Compound & Space group & System & Functional & Remark & Highest zone-center phonon frequency [cm⁻¹] & experiment \\
\hline
C40 tantalum digermanide & - & +2.25% shear strain between [0001] and [1-100] & DFT-r2SCAN & without LO-TO splitting & 250 & - \\
CsKNa$_{2}$Te$_{2}$ (cesium potassium sodium telluride) & P4mm & - & DFT-PBEsol & without LO-TO splitting & 182 & - \\
VGaF$_{6}$ (vanadium gallium fluoride) & R$\bar{3}$ & +2.25% biaxial strain in the (0001) plane & DFT-r2SCAN & without LO-TO splitting & 655 & - \\
Li-Tl compound Li$_{3}$Tl & Fm$\bar{3}$m & - & PET-OMAD-S (machine-learned potential) & without LO-TO splitting & 344 & - \\
AlPSiS & P3m1 & - & PET-MAD-S 1.6+D3(BJ) (machine-learned potential) & without LO-TO splitting & 505 & - \\
InGaSb$_{2}$O$_{8}$ & P$\bar{1}$ & - & MACE-MPA-0 (machine-learned potential) & without LO-TO splitting & 750 & - \\
Zr4Si2CN & P-3m1 & -1.5% biaxial strain in the (0001) plane & DFT-PBEsol & without LO-TO splitting & 594 & - \\
zinc-blende beryllium selenide & F$\bar{4}$3m & +2.4% biaxial strain in the (111) plane & SevenNet-l3i5 (machine-learned potential) & without LO-TO splitting & 465 & BeSe (F-43m): highest zone-centre phonon 501 cm⁻¹ (film, Raman scattering) \\
Ca-Hg-Ga compound Ca$_{3}$Hg$_{2}$Ga & P4/mmm & on the lattice of Ca3Ag2Ga & DFT-r2SCAN & without LO-TO splitting & 181 & - \\
Hg$_{3}$Zn$_{5}$S$_{5}$Se$_{3}$ & P3m1 & - & Stillinger-Weber (force field) & without LO-TO splitting & 449 & - \\
B2 CoAl & Pm-3m & +3% shear strain between [001] and [110] & AM05 & without LO-TO splitting & 369 & - \\
Co$_{2}$Zn$_{2}$Ge (cobalt zinc germanide) & P$\bar{3}$m1 & -0.8% uniaxial strain along [11-20] & DFT-r2SCAN & without LO-TO splitting & 298 & - \\
Cs$_{2}$KAlH$_{6}$ (cesium potassium aluminum hydride) & Fm$\bar{3}$m & - & DFT (LDA) & without LO-TO splitting & 1531 & - \\
SrCd$_{2}$O$_{3}$ (strontium cadmium oxide) & Immm & - & DFT-PBEsol & without LO-TO splitting & 556 & - \\
Ta2Se3 & P21/m & - & PET-OMat-S (machine-learned potential) & without LO-TO splitting & 275 & - \\
Ge$_{2}$C$_{3}$ & C2/m & - & DFT-PBEsol & without LO-TO splitting & 910 & - \\
Ca-Cu-Zn compound CaCu$_{2}$Zn$_{2}$ & I4/mmm & - & DFT-PBEsol & without LO-TO splitting & 217 & - \\
Nb-Ru-Rh-Al compound NbRuRhAl & I$\bar{4}$m2 & - & SevenNet-l3i5 (machine-learned potential) & without LO-TO splitting & 277 & - \\
Ta-Pd compound Ta$_{2}$Pd & P4/nmm & at 2 GPa & DFT-HSE06 & without LO-TO splitting & 201 & - \\
InAl$_{3}$P$_{2}$Sb$_{2}$ & Cm & +1.5% shear strain between [010] and [001] & DFT-PBEsol & without LO-TO splitting & 388 & - \\
NaCuC$_{2}$ (sodium copper carbide) & P4/mmm & - & HISS+SOC & without LO-TO splitting & 2109 & - \\
ZrSn$_{2}$Se$_{6}$ (zirconium tin selenide) & P$\bar{3}$m1 & on the lattice of ZrPt2Se6 & rVV10 & without LO-TO splitting & 249 & - \\
N2O & Pnma & at 1 GPa & rVV10 & without LO-TO splitting & 2235 & - \\
orthorhombic stannous sulfide & Pnma & +1% biaxial strain in the (100) plane & DFT-PBEsol & doubtful: it relaxed to a cell whose proportions differ from the given one's by over 8%; without LO-TO splitting & 278 & - \\